Task: estimate the PET-OMAD-S (machine-learned potential) result for Nb2TiCN2 in Pm, no. 6.
Answer: volume per atom 11.1 Å3/atom

Q: What does MACE-MPA-0 (machine-learned potential) give for CuAu-ordered Al0.5Ga0.5N (superlattice, 1/1 stacking)?
A: The volume per atom is 11.2 Å3/atom.

Q: What does PBEsol give for PdIrCo4Pt2 in P2/c, no. 13 (superlattice, 2/2 stacking)?
A: The volume per atom is 12.8 Å3/atom.

Task: estimate the PET-OMat-S (machine-learned potential) result for Co2Pd2BiSbAs2 in Pmm2, no. 25 (superlattice, 2/2 stacking).
Answer: volume per atom 18.0 Å3/atom

Task: estimate the PET-OMAD-S (machine-learned potential) result for B1 CsCl.
Answer: volume per atom 40.9 Å3/atom
In the lab, CsCl (Fm-3m) shows a volume of 43.24 Å³/atom (diffraction).

Q: What does r2SCAN give for InAl2As2P in P3m1, no. 156?
A: The volume per atom is 23.8 Å3/atom.

Task: estimate the PBEsol result for Cs2WBr3Cl3 in R-3m (2 + 2 superlattice).
Answer: volume per atom 31.0 Å3/atom

Task: estimate the PBEsol result for Hf2ZrCN2 in P3m1, no. 156.
Answer: volume per atom 11.8 Å3/atom

Task: estimate the PBE+D3(BJ) result for AlVSe2S2 in Pm, no. 6 (superlattice, 1/1 stacking).
Answer: volume per atom 19.0 Å3/atom

Task: estimate the PET-OMat-S (machine-learned potential) result for MgCdPbZnTe4 in Cm (2 + 2 superlattice).
Answer: volume per atom 35.4 Å3/atom

Task: estimate the MACE-MPA-0 (machine-learned potential) result for cubic LaTiO3 in Pm-3m.
Answer: volume per atom 12.4 Å3/atom
In the lab, it shows a volume of 12.05 Å³/atom (diffraction).

Task: estimate the PBE+D3(BJ) result for NbMoSe2S2 in P3m1, no. 156 (superlattice, 4/4 stacking).
Answer: volume per atom 19.1 Å3/atom

Q: What does PBE give for Na6ZnAlSn in Cm, no. 8 (superlattice, 1/1 stacking)?
A: The volume per atom is 28.6 Å3/atom.

Task: estimate the PBE+D3(BJ) result for TaNbS2Se2 in P3m1 (4 + 4 superlattice).
Answer: volume per atom 19.5 Å3/atom

Task: estimate the CHGNet 0.3.0 (machine-learned potential) result for IrPt in P-3m1, no. 164 (superlattice, 2/2 stacking).
Answer: volume per atom 15.1 Å3/atom

Q: What does PBE give for ordered Hf0.5Ti0.5N in P-3m1, no. 164?
A: The volume per atom is 11.1 Å3/atom.

Task: estimate the PET-OMat-S (machine-learned potential) result for ordered Al0.5Ga0.5P0.5As0.5 in Pmm2, no. 25 (superlattice, 1/1 stacking).
Answer: volume per atom 22.2 Å3/atom

Task: estimate the PBEsol result for CoNiAg2Cu4 in P4/mmm, no. 123 (superlattice, 1/1 stacking) (remark: not the ground state).
Answer: volume per atom 12.5 Å3/atom

Task: estimate the EAM (force field) result for ordered Zr0.5Ti0.5 in P-6m2, no. 187 (superlattice, 1/1 stacking).
Answer: volume per atom 20.4 Å3/atom

Task: estimate the SevenNet-0 (machine-learned potential) result for Y2In in P63/mmc, no. 194.
Answer: volume per atom 28.7 Å3/atom
Experiment gives Y2In (P63/mmc) a volume of 28.26 Å³/atom (diffraction).

Q: What does PET-OMat-S (machine-learned potential) give for TaWC2 in P3m1, no. 156?
A: The volume per atom is 13.6 Å3/atom.

Task: estimate the LDA result for PtPdGe2 in Pmn21.
Answer: volume per atom 15.8 Å3/atom

Q: What does PET-OMat-S (machine-learned potential) give for GaN in P63/mmc, no. 194?
A: The volume per atom is 11.6 Å3/atom.
Measurements on GaN (P63mc) find a volume of 11.52 Å³/atom (diffraction).

Q: What does LDA give for YGaSc4N6 in P2/m, no. 10 (superlattice, 1/1 stacking)?
A: The volume per atom is 11.1 Å3/atom.